{"formula": "rhombohedral LuScN2", "sg": "No. 166", "xc": "HSE06", "calculated electronic band gap [eV]": 0.83}
{"formula": "BaAlGe", "sg": "P-6m2", "xc": "r2SCAN", "calculated electronic band gap [eV]": 0.00, "measured": "band gap = 0 eV (a metal, no gap)"}
{"formula": "monoclinic MgBe2F6", "sg": "No. 5", "xc": "HSE06", "calculated electronic band gap [eV]": 9.36}
{"formula": "monoclinic CaLu2Ag2S5", "sg": "No. 8", "xc": "HSE06 with spin-orbit coupling", "calculated electronic band gap [eV]": 2.66}
{"formula": "tetragonal Nb5B2P", "sg": "No. 127", "xc": "r2SCAN", "calculated electronic band gap [eV]": 0.00}
{"formula": "monoclinic Li2Fe5S8", "sg": "No. 3", "xc": "r2SCAN", "calculated electronic band gap [eV]": 0.51}
{"formula": "tetragonal BiZnO2I", "sg": "No. 99", "xc": "HSE06", "calculated electronic band gap [eV]": 2.79}
{"formula": "trigonal silver bismuth selenide", "sg": "No. 164", "xc": "HSE06 with spin-orbit coupling", "calculated electronic band gap [eV]": 0.45}
{"formula": "PbGaTaO6", "sg": "P312", "xc": "HSE06", "calculated electronic band gap [eV]": 2.85}
{"formula": "cubic rubidium hexafluoroniobate", "sg": "No. 225", "xc": "G0W0 with spin-orbit coupling", "calculated electronic band gap [eV]": 10.69}
{"formula": "Be2BrCl3", "sg": "C2", "xc": "HSE06", "calculated electronic band gap [eV]": 7.35}
{"formula": "orthorhombic Ca2ScInSe4", "sg": "No. 65", "xc": "r2SCAN+rVV10", "calculated electronic band gap [eV]": 0.59}
{"formula": "orthorhombic TlBaInThTe5", "sg": "No. 36", "xc": "HSE06", "calculated electronic band gap [eV]": 1.49}
{"formula": "TlTcO4", "sg": "I41/amd", "xc": "HSE06", "calculated electronic band gap [eV]": 3.27}
{"formula": "monoclinic YSbO4", "sg": "No. 13", "xc": "HSE06", "calculated electronic band gap [eV]": 4.39}
{"formula": "orthorhombic Li3Bi2O2F5", "sg": "No. 36", "xc": "r2SCAN", "calculated electronic band gap [eV]": 4.21}